Computed values

1. UHg₂Cs₂Cl₆ in C2/m: r2SCAN+rVV10 net moment 0.18 μB per atom
2. CeP₆N₁₂H₄ in Fmm2: DFT-r2SCAN net moment 0.09 μB per atom
3. Cs2MoCl6 in Fm-3m: r2SCAN+U+rVV10 net moment 0.22 μB per atom
4. CuP₃O₉ in P2₁2₁2₁: DFT-r2SCAN net moment 0.15 μB per atom
5. ZnCo₂Y₂ in C2/c: DFT-r2SCAN net moment 0.00 μB per atom
6. Hg2CrF8 in C2/m: r2SCAN+U+rVV10 net moment 0.18 μB per atom
7. quaternary Heusler MnFeCoGa in F-43m: DFT-r2SCAN net moment 0.00 μB per atom [measured: saturation moment per atom = 0.8025 μB (5 K, SQUID magnetometry)]
8. Ni₅CuSe₈ in F-43m: DFT-r2SCAN net moment 0.11 μB per atom